Simulation summary

EV93 run on PtZrF6 (R-3) finished: density of states within about 0.2 eV of the Fermi level = 0.896 states/eV per atom
HISS run on WMoTiC3 (P-6) finished: density of states within about 0.2 eV of the Fermi level = 0.533 states/eV per atom
optB86b-vdW run on In4PbS3 (I4/mmm) finished: density of states within about 0.2 eV of the Fermi level = 0.273 states/eV per atom
vdW-DF-cx run on CsCl-type ruthenium aluminide, -1% equibiaxial strain in (110) finished: density of states within about 0.2 eV of the Fermi level = 0.788 states/eV per atom, mean Fermi velocity = 5.583 10⁵ m/s, energy relative to the unstrained cell = 3.378 meV/atom, mean in-plane stress, positive in tension = -4.218 GPa
DFT-HSE06 run on TiIr4Al3 (I4/mmm) (remark: doubtful: it relaxed to a cell whose proportions differ from the given one's by over 8%) finished: density of states within about 0.2 eV of the Fermi level = 0.496 states/eV per atom
optB88-vdW run on IrRhZnAl (F-43m), -0.8% biaxial strain in the (110) plane finished: density of states within about 0.2 eV of the Fermi level = 0.259 states/eV per atom, mean Fermi velocity = 8.899 10⁵ m/s, energy relative to the unstrained cell = 2.149 meV/atom, mean in-plane stress, positive in tension = -3.146 GPa
rev-vdW-DF2 run on Cr3Si-type Nb3Si, +2% equibiaxial strain in (001) finished: density of states within about 0.2 eV of the Fermi level = 1.328 states/eV per atom
DFT-r2SCAN run on NiAl3 (C2/m) finished: density of states within about 0.2 eV of the Fermi level = 0.452 states/eV per atom, mean Fermi velocity = 6.703 10⁵ m/s
DFT-PBEsol run on AgGaO2 (silver gallium oxide) (I-42d), -2.4% uniaxial strain parallel to [110] finished: density of states within about 0.2 eV of the Fermi level = 0.262 states/eV per atom, energy relative to the unstrained cell = 1.899 meV/atom, uniaxial stress, positive in tension = -1.846 GPa
DFT-r2SCAN run on CdI2-type palladium ditelluride, -0.75% uniaxial strain parallel to [0001] finished: density of states within about 0.2 eV of the Fermi level = 0.462 states/eV per atom, mean Fermi velocity = 6.539 10⁵ m/s, energy relative to the unstrained cell = 0.226 meV/atom, uniaxial stress, positive in tension = -0.318 GPa
DFT (LDA) run on orthorhombic nickel germanide finished: density of states within about 0.2 eV of the Fermi level = 0.327 states/eV per atom
DFT-PBEsol run on CoAl4 (R-3m) finished: density of states within about 0.2 eV of the Fermi level = 0.485 states/eV per atom, spin polarisation near the Fermi level = -15.76 %, largest spin moment on one atom = 0.582 μB
DFT-PBEsol run on ZnZr2N (R3m), on the lattice of MgZr2N finished: density of states within about 0.2 eV of the Fermi level = 0.718 states/eV per atom, mean Fermi velocity = 3.141 10⁵ m/s, Drude plasma energy (mean over directions) = 3.845 eV, Drude plasma energy (in the basal plane) = 4.027 eV, Drude plasma energy (along c) = 3.451 eV, resistivity times mean free path, ρλ (mean over directions) = 13.22 10⁻¹⁶ Ω m²
DFT (LDA) run on ZrTi2Se6 (P-3m1), -3.6% uniaxial strain parallel to [1-100] finished: density of states within about 0.2 eV of the Fermi level = 0.290 states/eV per atom, energy relative to the unstrained cell = 10.09 meV/atom, uniaxial stress, positive in tension = -4.149 GPa
optB86b-vdW run on PtAgCu2 (P4mm) finished: density of states within about 0.2 eV of the Fermi level = 0.345 states/eV per atom, mean Fermi velocity = 8.053 10⁵ m/s
mBEEF run on CGe (I212121) finished: density of states within about 0.2 eV of the Fermi level = 0.018 states/eV per atom
DFT-r2SCAN run on Sr2CoRuFe2Si4 (C222) finished: density of states within about 0.2 eV of the Fermi level = 0.602 states/eV per atom
r2SCAN+rVV10 run on Zr2TiC3 (I4/mmm) finished: density of states within about 0.2 eV of the Fermi level = 0.118 states/eV per atom
DFT-PBEsol run on ordered Sr0.5Ca0.5AuGa (P-3m1), -1.5% uniaxial strain parallel to [1-100] finished: density of states within about 0.2 eV of the Fermi level = 0.552 states/eV per atom, energy relative to the unstrained cell = 2.005 meV/atom, uniaxial stress, positive in tension = -1.656 GPa
DFT-PBEsol run on MnGaSi (I4/mmm), -1% equibiaxial strain in (001) finished: density of states within about 0.2 eV of the Fermi level = 0.689 states/eV per atom, energy relative to the unstrained cell = 2.509 meV/atom, mean in-plane stress, positive in tension = -3.092 GPa
MS-B86bl run on ZrPd2Ga (Fm-3m) finished: density of states within about 0.2 eV of the Fermi level = 0.644 states/eV per atom, mean Fermi velocity = 4.091 10⁵ m/s
rMS-RPBEl run on Cu7Al (Fm-3m), in the Rh7Al lattice finished: density of states within about 0.2 eV of the Fermi level = 0.279 states/eV per atom
r2SCAN+rVV10 run on Mn3Si (Pm-3m) finished: density of states within about 0.2 eV of the Fermi level = 0.798 states/eV per atom, mean Fermi velocity = 1.936 10⁵ m/s, spin polarisation near the Fermi level = -57.09 %, largest spin moment on one atom = 2.476 μB; vs measured: Mn3Si (Fm-3m): ordered moment = 1.72 μB (single crystal, for Mn, single-crystal neutron diffraction)
vdW-DF-C09 run on BaZn2AlGe (Imm2) finished: density of states within about 0.2 eV of the Fermi level = 0.283 states/eV per atom
r2SCAN+SOC run on Ca2La4CoNi3 (Cm), +1% equibiaxial strain in (001) finished: density of states within about 0.2 eV of the Fermi level = 0.812 states/eV per atom, energy relative to the unstrained cell = 1.213 meV/atom, mean in-plane stress, positive in tension = 0.747 GPa
DFT-PBEsol run on Cu5Ni (P4/mmm) finished: density of states within about 0.2 eV of the Fermi level = 0.478 states/eV per atom
DFT-HSE06 run on LaAu2Ge2 (I4/mmm) finished: density of states within about 0.2 eV of the Fermi level = 0.210 states/eV per atom
DFT-HSE06 run on Y3PdZn2 (P-3m1) finished: density of states within about 0.2 eV of the Fermi level = 0.466 states/eV per atom
DFT-PBEsol run on Ba3La (Pmm2), in the Ba3Sr lattice finished: density of states within about 0.2 eV of the Fermi level = 1.961 states/eV per atom, Drude plasma energy (mean over directions) = 2.136 eV, resistivity times mean free path, ρλ (mean over directions) = 26.15 10⁻¹⁶ Ω m²
DFT-PBEsol run on Sn4S5 (I4/m), -1.2% equibiaxial strain in (110) finished: density of states within about 0.2 eV of the Fermi level = 0.407 states/eV per atom, energy relative to the unstrained cell = 2.147 meV/atom, mean in-plane stress, positive in tension = -1.239 GPa
DFT-r2SCAN run on CaSe2 (Cmcm) finished: density of states within about 0.2 eV of the Fermi level = 0.436 states/eV per atom
vdW-DF3-opt1 run on WPtAu (I4mm), in the WPtNi lattice finished: density of states within about 0.2 eV of the Fermi level = 0.448 states/eV per atom, mean Fermi velocity = 6.473 10⁵ m/s